Calculated properties

1. Zn3InScO6 [#160]: DFT (LDA) theoretical energy gap 1.6 eV
2. SnGe6Pb [Pm], +2% biaxial strain in the (100) plane: DFT-r2SCAN theoretical energy gap 0.0 eV
3. In2GaAlO6 [P-6m2]: GW (G₀W₀@PBE) theoretical energy gap 3.1 eV
4. Pb2TiFeO6 [P4/mmm]: DFT-HSE06 theoretical energy gap 0.0 eV
5. LaFe2Ge2 [#139]: LAK theoretical energy gap 0.0 eV; vs lab value: band gap = 0 eV (a metal, no gap)
6. TiVNbN3 [P3m1]: BLYP theoretical energy gap 0.0 eV
7. lithium niobite (LiNbO2): GW (G₀W₀@PBE) theoretical energy gap 2.4 eV
8. Fe2BiCl, free-standing 2D crystal: DFT-PBEsol theoretical energy gap 0.0 eV
9. Cs3RbF4 [Cmmm], +1.5% uniaxial strain along [100]: PBE0@PBE theoretical energy gap 8.0 eV
10. Tl2InI3 [#65]: HSE06@PBE theoretical energy gap 1.3 eV
11. LaY5Al2O12 [#8], [001], [010] shear strain component = +1.12%: HSE06@PBE theoretical energy gap 6.1 eV
12. Sr2PtTeO6 [I4/m], +1.5% biaxial strain in the (100) plane: DFT-PBE (remark: doubtful: the gap is so narrow that the bands may be crossed or inverted) theoretical energy gap 0.1 eV